Computed values

Ni3Mo2P in No. 194, -2.25% biaxial strain in (10-10), no Poisson relaxation by WC → density of states within about 0.4 eV of the Fermi energy 0.793 states/eV per atom
PbHfSr2O6 in No. 123 by DFT-PBE → effective mass of electrons 0.21 m0
Lu3AsSe3 in No. 160 by PET-OMat-S (machine-learned potential) → lowest ω_opt(Γ) (< 0 if imaginary) 43.40 cm^-1
Ga2Sc5N7 in No. 12, using the Sc5Al2N7 cell parameters by DFT-PBEsol → average nearest-neighbor distance ⟨dNN⟩ 2.160 angstrom, ⟨d⟩ from the Ga site to its 6 NNs 2.165 angstrom
WSeTe, two-dimensional structure, isotropic in-plane strain of +2% by CHGNet 0.3.0 (machine-learned potential) → strain energy Es 7.702 meV atom⁻¹, average in-plane stress (tensile positive) 1.705 N/m
NaSbF6 in No. 225, ε = +1.6% along [110], all other strain components zero by DFT (r2SCAN) (remark: doubtful) → hole eff. mass (directional harmonic avg.) 5.626 m0
ordered InP0.5As0.5 in No. 115, (110) biaxial strain, ε = +1.6% by DFT (LDA) → strain energy Es 3.177 meV atom⁻¹, mean in-plane stress σ∥ (positive = tensile) 1.220 GPa
Fe4TaCa in No. 216, (001) biaxial strain, ε = +2% by DFT-PBEsol → density of states within about 0.2 eV of the Fermi energy 0.748 states/eV per atom, spin polarisation in the vicinity of the Fermi level 13.91 %, largest single-site spin moment (m_max) 1.747 Bohr magnetons, mean in-plane stress σ∥ (positive = tensile) 3.549 GPa
AuCu3-type In3Sc in No. 221 by DFT (LDA) (remark: doubtful) → density of states within about 0.2 eV of the Fermi energy 0.515 states/eV per atom, average vF 5.725 10⁵ m/s
anatase TiO2 in I41/amd, +1% biaxial strain in the (110) plane by DFT-PBEsol → strain energy Es 1.347 meV atom⁻¹, mean in-plane stress σ∥ (positive = tensile) 2.100 GPa
MgCaSrBaGe2O8 in No. 156 by DFT-PBE → effective mass of electrons 0.39 m0
EuPd2Ag3 in P6322 by PBE+U → largest single-site spin moment (m_max) 6.720 Bohr magnetons
LiNbO3-type TaLiO3 by DFT-PBE → calculated Eg (direct) 3.818 eV; vs expt.: smallest direct gap = 4.9 eV (298 K)
ZnMnS2 in No. 8, (010) biaxial strain, ε = -2% by hybrid DFT (HSE06) → calculated energy band gap 3.29 eV
Heusler VMn2Al in Fm-3m by DFT-PBE (remark: doubtful) → density of states within about 0.4 eV of the Fermi energy 0.677 states/eV per atom, largest single-site spin moment (m_max) 1.424 Bohr magnetons; vs expt.: ordered moment = 1.5 μB (for Mn, give or take 0.3, by neutron diffraction)
Zr2TiS4Se2, two-dimensional structure by WC → CBM depth below vacuum 5.50 eV